Calculated properties

According to r2SCAN+rVV10, AgPS3 (P42/mnm) has a formation energy of -0.22 eV/atom.

At the r²SCAN level, the (111) surface plane of scandium rhodium oxide (Sc7RhO12) (C2/c, #15) shows a surface energy of 1.21 J/m2.

According to HSE, NiSnTeO6 (P-31c, #163) has a theoretical band gap of 2.31 eV.

At the G0W0 with the Bethe-Salpeter equation (from r2SCAN) level, Ruddlesden-Popper Sr2TiO4 shows an energy of the lowest direct exciton by G0W0 and the Bethe-Salpeter equation of 3.87 eV and a theoretical binding energy of the exciton that the optical gap counts of 0.43 eV.

According to r²SCAN, rubidium titanium oxide (RbTi2O4) (P-1, #2) has a largest atomic moment of 0.45 μB, a magnetisation of 0.00 T and a lead of parallel spins over the best other order of -5 meV per magnetic atom.

At the PET-MAD level, the (0001) surface plane of tin molybdenum oxide (SnMoO3) (R-3, #148) shows an adsorption energy of whole H2 by a learned potential, which relaxed the structures of -0.11 eV.

According to revTPSS, hexagonal MgB2 has a net magnetic moment of 0.00 μB/atom.

At the r²SCAN level, vanadium oxide (V5O9) (P-1, #2) (remark: the magnetic order is undecided) shows a largest atomic moment of 1.18 μB, a magnetisation of 0.54 T, a size of the spin polarisation at Fermi level of 100 % and a lead of parallel spins over the best other order of 4 meV per magnetic atom.

At the r2SCAN+rVV10 level, norbergite-type Al3BO6 shows a net magnetic moment of 0.00 μB/atom.

At the r²SCAN level, vanadium nickel boride (VNiB3) (I4_1/amd, #141) shows a shear modulus of 185 GPa and a Young's modulus of 458 GPa.

At the HSE level, calcium ruthenium oxide (CaRuO4) (Pbcn, #60) shows a theoretical least direct gap of 2.18 eV.

When SrSiO3 (hexagonal SrSiO3) is measured, the density is 3.65 g/cm³ (single crystal). At the r²SCAN level, SrSiO3 (P-1, #2) shows a density of 3.66 g/cm³, an energy above competing phases of 38 meV/atom and a cohesive energy of 6.23 eV/atom.

According to r²SCAN, ordered Sc0.25Al0.75N (Amm2, #38) has a volume of 11.4 Å³/atom.

According to r²SCAN, lutetium zinc gallium oxide (Lu2ZnGa2O7) (P6_3mc, #186) has a net magnetic moment of 0.00 μB/atom.

According to HSE06 without dispersion (on r2SCAN+rVV10's structures), titanium vanadium selenide (TiVSe4) (P2/m, #10) (scheme: MBD-FI, parts: layers) has an exfoliation energy in HSE06 without a dispersion term of -2.0 meV/Å².

At the r²SCAN level, calcium tantalum oxide (CaTa2O6) (Pmc2_1, #26) shows a net magnetic moment of 0.00 μB/atom.

At the r²SCAN level, strontium silver oxide (Sr4AgO6) (C2/c, #15) shows a theoretical band gap of 0.46 eV.

Experimentally, Hf5Ga3 (P63/mcm) has a formation enthalpy of -363.2 kJ/mol (298 K, direct synthesis calorimetry). At the r²SCAN level, Hf5Ga3 (P63/mcm) shows a formation energy of -0.52 eV/atom.

Experimentally, NaBiS2 (alloy, Fm-3m) has a band gap of 1.4 eV (nanostructure, optical absorption). According to HSE06 with spin-orbit coupling, NaBiS2 (C2/c) has a theoretical band gap of 0.71 eV.

According to r2SCAN+rVV10, lithium titanium oxide (Li4TiO4) (Cmcm, #63) has a density of 2.64 g/cm³, an energy above competing phases of 4 meV/atom and a cohesive energy of 5.14 eV/atom.

At the DFT-LDA level, intermetallic RuZn (P4/nmm, #129) shows a theoretical band gap of 0.00 eV.

At the r²SCAN level, GeSi2N4 (R-3, #148) shows a formation energy of -0.91 eV/atom.

According to HSEsol, ordered Sr0.25Ca0.75Mn2O4 (Pm, #6) has a volume of 10.7 Å³/atom.

According to r2SCAN+rVV10, cadmium indium tin phosphide (CdIn2SnP4) (I-42m, #121) has a mean surface energy of the equilibrium shape of 0.87 J/m², a share of the equilibrium shape on its main form of face of 38 %, a flatness of the equilibrium shape of 1.02, an elongation of the equilibrium shape of 1, a sphericity of the equilibrium shape of 0.95 and a formation energy of a 5 nm particle of -0.082 eV per atom.

At the r²SCAN level, Ir24Zn24B (Pm) shows a volume of 13.8 Å³/atom.

At the r²SCAN level, a dilute Cu solute in Ta2CN (P6_3/mmc, #194) shows a heat of solution of Cu of 1.97 eV, a heat of solution of Cu at saturation of 1.97 eV, a change of volume by one atom of Cu of -0.7 Å³ and an excess of the heat at saturation over that from the element of 0.00 eV.

At the r²SCAN level, intermetallic Ag3CdAl2 (P-6m2, #187) shows a bulk modulus of 98 GPa.

According to r2SCAN+rVV10, Y2SiS (R-3m, #166) has a bulk modulus of 77 GPa.

At the the study of adsorption in HSE06+D4 (starting from r2SCAN's structures) level, CuCdGeO4(010) (Pnma, #62) shows an adsorption energy of OH by HSE06+D4 of 1.37 eV.

According to r²SCAN, the (123) surface of K2Li3GaSe4 (Ibam) has a surface energy of 0.32 J/m2.

According to r2SCAN+U, MgAs2O4(201) (P4_2/mbc, #135) has an ionization energy of 6.02 eV.

According to r²SCAN, intermetallic VRu2 (Pnma, #62) has a density of 10.42 g/cm³, an energy above competing phases of 34 meV/atom, a cohesive energy of 5.98 eV/atom and a states at Fermi level of 0.67 per eV per atom.